Computed values

cubic perovskite ZrSrO3, +1% isotropic strain within the (111) plane by MACE-MPA-0 (machine-learned potential) -> mean atomic volume 15.0 Å³/atom; vs measured: unstrained ZrSrO3 (Pnma): volume = 13.79 Å³/atom (diffraction)
RuHf3N2 [Cc] by r2SCAN+D3(BJ)-ATM -> calculated E_gap 0.00 eV